compound	symmetry	case	measured	functional	remark	result
Mg4SnGeSi2O12	P1	-	-	GGA-PBEsol	-	mean Sn–neighbor distance (4 nearest neighbors) 1.937 Å
(010)-oriented Ni₃AgZn₄ surface	No. 65	film thickness 18.0 Å	-	GGA-PBE	-	E_vac − E_F 4.42 eV
orthorhombic tridymite (SiO₂)	No. 20	-	volume = 15.08 Å³/atom (diffraction)	SevenNet-0+D3(BJ) (machine-learned potential)	-	volume 14.6 Å^3/atom
PbCdTe₂	No. 160	ultrathin sheet, 1L	-	r²SCAN	doubtful	CBM depth below vacuum 4.33 eV
(110)-oriented MoNiSi surface	No. 216	film thickness 7.8 Å	-	GGA-PBEsol	-	density of states within about 0.2 eV of the Fermi energy 1.128 states/eV per atom; spin polarisation near the Fermi level 24.08 %; largest atomic spin magnetic moment 0.598 Bohr magnetons
(0001)-oriented 4H-Ag surface	No. 194	film thickness 12.1 Å	-	GGA-PBEsol	-	density of states within about 0.2 eV of the Fermi energy 0.291 states/eV per atom
(110)-oriented fluorite-type PtGa₂ surface	No. 225	film thickness 4.2 Å	-	GGA-PBEsol	-	E_vac − E_F 4.61 eV
K₂CaC₂O₆	No. 12	neutral V_K, vs. pure elements, 33 atoms/cell	-	GGA-PBEsol	doubtful: it relaxed to a cell whose proportions differ from the given one's by over 8%	formation energy E_f 3.91 eV
In₃Al₂P₃As₂	No. 160	Te_As (next to 1 Al and 3 In), 25% Te substitution	-	GGA-PBEsol	-	theoretical occupied-unoccupied gap 0.000 eV
Hf₉Si₉C₁₆P₂	No. 8	middle impurity pair	-	GGA-PBEsol	doubtful	pair interaction energy E_int (negative values indicate attraction) 2.174 eV
HfZrS₃Se	No. 6	ultrathin sheet, 1L	-	PBE0@PBE	-	ionization potential 6.85 eV
W2MoSi6	C222	-	-	MACE-MPA-0 (machine-learned potential)	-	G_Hill 187.4 GPa; E_VRH 466.1 GPa; Poisson's ratio from the Hill-averaged bulk and shear moduli 0.244; polycrystalline longitudinal sound velocity 7.973 km s⁻¹; transverse elastic wave velocity in the polycrystal 4.642 km s⁻¹; θ_D from the mean sound velocity 645.3 K
SrCa₂Cu₃O₆	No. 10	-	-	PBE+D3	-	density of states within about 0.4 eV of the Fermi energy 0.190 states/eV per atom
(001)-oriented AgPdMn₂As₂ surface	No. 115	film thickness 19.5 Å	-	GGA-PBE	not the ground state; doubtful: it includes the strain energy of another functional's geometry	surface energy 0.45 J/m2
Sc₆In₂CN	No. 225	-	-	PET-OMAD-S (machine-learned potential)	-	bulk elastic modulus 103 GPa
(010)-oriented AlIn₅As₆ surface	No. 8	film thickness 6.4 Å	-	GGA-PBE	-	theoretical energy gap 0.52 eV
Ta₄AlC₃ MAX phase	-	Hg_Al, 12.5% Hg substitution	-	r²SCAN	-	density of states within about 0.4 eV of the Fermi energy 0.261 states/eV per atom
Al₆PAs₂Sb₃	No. 6	neutral V_Al (site 5 of 6), 48 atoms/cell	-	GGA-PBEsol	-	theoretical widest gap in the density of states around E_F 0.227 eV; theoretical occupied-unoccupied gap 0.000 eV
WC-type NbN	No. 187	-	volume = 10.44 Å³/atom (diffraction)	GGA-PBE	-	volume 10.9 Å^3/atom
Ta3WSi2	C2	As substituting for Si (next to 2 Si and 8 Ta), 25% As	-	r²SCAN+SOC	doubtful: the average over energy may be far from the value at the Fermi level itself, and can even change the other way	density of states within about 0.4 eV of the Fermi energy 0.560 states/eV per atom
(001)-oriented MnCu₅ surface	No. 10	film thickness 12.7 Å	-	SevenNet-0 (machine-learned potential)	-	surface energy 1.01 J/m2
ordered Sc₀.₇₅Ga₀.₂₅N	No. 221	-	-	r²SCAN	-	volume 11.1 Å^3/atom
Hf₃ZrS₄Se₄	No. 156	ultrathin sheet, thickness of 2 layers	-	r²SCAN+rVV10	doubtful	ionization potential 5.98 eV
(001)-oriented ordered W₀.₅Mo₀.₅ surface	No. 74	film thickness 13.5 Å	-	DFT-LDA	doubtful	density of states within about 0.2 eV of the Fermi energy 0.697 states/eV per atom